Simulation summary

Task: estimate the PBEsol+D3 result for ordered Ga0.75Al0.25P0.25As0.75 in Cm.
Answer: CBM effective mass 0.08 m_0

Task: estimate the PBE result for Ba2ZnS3 in Pnma ((001) biaxial strain, ε∥ = -1.5%, ε⊥ = 0).
Answer: computed minimum vertical band gap 2.008 eV
Experimentally, unstrained Ba2ZnS3 (Pnma) has a band gap of 3.18 eV (powder, optical absorption spectrum).

Task: estimate the LDA result for Sn2SeH2 in C2/m (remark: without LO-TO splitting).
Answer: highest optical phonon frequency at Γ 1248 cm⁻¹

Q: What does PBE give for LiH2N in P42/ncm?
A: The computed minimum vertical band gap is 3.521 eV.

Task: estimate the HSE06 result for Ta2O5 in I4/mmm.
Answer: computed minimum vertical band gap 3.135 eV
Experimentally, Ta2O5 (Amm2) has a band gap of 4.0 eV (powder, diffuse reflectance).

Q: What does PBEsol give for Mn2Fe2PtNi3 in Amm2 (ε_[100] = -0.5%, uniaxial)?
A: The computed electronic band gap is 0.00 eV.

Q: What does MS2 give for RhCo in Pm-3m?
A: The magnetization M is 1.61 μB/atom.

Task: estimate the PET-MAD-S 1.6 (machine-learned potential) result for ordered Mg0.125Hg0.875S0.75Se0.25 in P3m1 (remark: without LO-TO splitting).
Answer: highest optical phonon frequency at Γ 350 cm⁻¹

Q: What does r²SCAN+rVV10 give for CdSnO2 in P4mm?
A: The computed minimum vertical band gap is 1.252 eV.

Q: What does HSE06@PBE give for Cs2LiSbI6 in Fm-3m ((001) in-plane biaxial strain of -1.5%)?
A: The computed electronic band gap is 2.18 eV.

Task: estimate the LDA result for CsCl-type CsBr.
Answer: formation energy -2.06 eV per atom
Experiment gives it a formation enthalpy of -94.64 kcal/mol, or -2.052 eV/atom (298 K).

Q: What does PET-OMat-S (machine-learned potential) give for FePt2Ni2 in Imm2?
A: The bulk elastic modulus is 182 GPa.

Task: estimate the PBEsol result for AgCu2Al3O6 in C2/m ((001) in-plane biaxial strain of -1.5%).
Answer: CBM effective mass 0.63 m_0

Task: estimate the HSE06 result for an ultrathin sheet of WSeTe (remark: doubtful).
Answer: CBM depth below vacuum 3.83 eV

Q: What does SevenNet-l3i5 (machine-learned potential) give for ordered Ba0.5Sr0.5NbO3 in P4/mmm (remark: without LO-TO splitting)?
A: The highest optical phonon frequency at Γ is 611 cm⁻¹.

Task: estimate the PBEsol result for ordered In1.5Ga0.5O3 in R-3 (R-3-ordered, unlike-pair fraction 50%).
Answer: volume per atom 12.0 Å3/atom